Simulation summary

Q: What does r2SCAN+rVV10 give for Al<sub>4</sub>CO<sub>4</sub> (Cmc2<sub>1</sub>) (remark: with a line 77% as strong at 831 cm⁻¹)?
A: The strongest Raman line between 700 and 1400 cm⁻¹ is 715 cm⁻¹.

Task: estimate the r2SCAN result for 1T-TaTe2 (P-3m1).
Answer: ratio of the second-greatest to the greatest of the three principal plasma energies 1, share of sunlight that a flat surface absorbs 56 %, plasmonic quality −ε1/ε2 at 1550 nm 0.70, reflectance at 1550 nm 54 % and contrast of the reflectance between polarisations at 1550 nm 62 points

As measured, ZnS (R3m) has a volume of 19.78 Å³/atom (48-layer polytype, diffraction).
Task: estimate the r2SCAN+rVV10 result for ZnS (R3m).
Answer: volume 19 Å³/atom

Task: estimate the derived from AMSET without the carriers' screening of phonons (r2SCAN's bands fitted to HSE06's, with spin-orbit coupling), and from the phonons' Boltzmann equation (r2SCAN+rVV10) result for ZrCu<sub>2</sub>Tl<sub>2</sub>Te<sub>4</sub> (C222).
Answer: peak figure of merit with electrons at 600 K for the lattice scaled from 300 K 1.049

In experiments on Mg2SiO4 (forsterite, Pnma), the thermal conductivity is 3.336 W/(m K) (ceramic) and the thermal conductivity is 3.3 W/(m K) (ceramic).
Task: estimate the r2SCAN result for spinel Mg<sub>2</sub>SiO<sub>4</sub>.
Answer: lattice thermal conductivity along a at 300 K by the Boltzmann equation in r2SCAN 33.37 W/(m K), lattice thermal conductivity along b at 300 K by the Boltzmann equation in r2SCAN 33.37 W/(m K), lattice thermal conductivity along c at 300 K by the Boltzmann equation in r2SCAN 33.37 W/(m K), free path beyond which half of the heat is carried at 300 K by the Boltzmann equation in r2SCAN 60.7 nm, mean lattice thermal conductivity with one isotope of each element at 300 K by the Boltzmann equation in r2SCAN 34.49 W/(m K) and share of the heat-carrying phonons' scattering that is by four-phonon collisions at 300 K by the Boltzmann equation in r2SCAN 3.4 %

Task: estimate the HSE06 result for CuPt-ordered Ga2AsP (R3m).
Answer: energy of formation -0.5 eV/atom

Q: What does HSE06 give for Hg2BeTe3 (Cc)?
A: The calculated least direct gap is 1.10 eV and the calculated band gap with spin-orbit coupling is 0.82 eV.

Task: estimate the AMSET without the carriers' screening of phonons (r2SCAN's bands fitted to HSE06's, with spin-orbit coupling) result for Ta2Pd3Se8 (Pbam).
Answer: mobility of holes at 300 K by AMSET 26 cm²/(V s), peak power factor with holes at 300 K by AMSET 9.9 μW/(cm K²), Seebeck coefficient with 10¹⁹ holes per cm³ at 300 K by AMSET 414 μV/K, peak figure of merit with holes at 300 K for an assumed lattice 0.26, mobility of holes at 300 K by AMSET along the second-best axis 27 cm²/(V s) and rate at which polar phonons scatter holes in the pure crystal at 300 K 36.8 per ps

Task: estimate the r2SCAN+rVV10 result for LaAsP (P21/c).
Answer: bulk modulus 71 GPa

Q: What does r2SCAN+rVV10 give for the NbTa<sub>3</sub>B (111) surface (Cmcm)?
A: The work function is 4.7 eV.

Q: What does r2SCAN give for V2AlB6 (P6/mmm)?
A: The width of the hyperbolic range of photon energy is 0.00 eV, the chroma C* is 2, the lightness L* is 78, the redness a* is 2, the yellowness b* is 1 and the least plasma energy over polarisations is 3.33 eV.

Task: estimate the strained cells' levels (r2SCAN, without spin-orbit coupling) result for BeCdSe<sub>2</sub> (I-42d) (temperature: 600, bands: hse06, carriers: electrons, doping: 19).
Answer: electrons' deformation potential 4.9 eV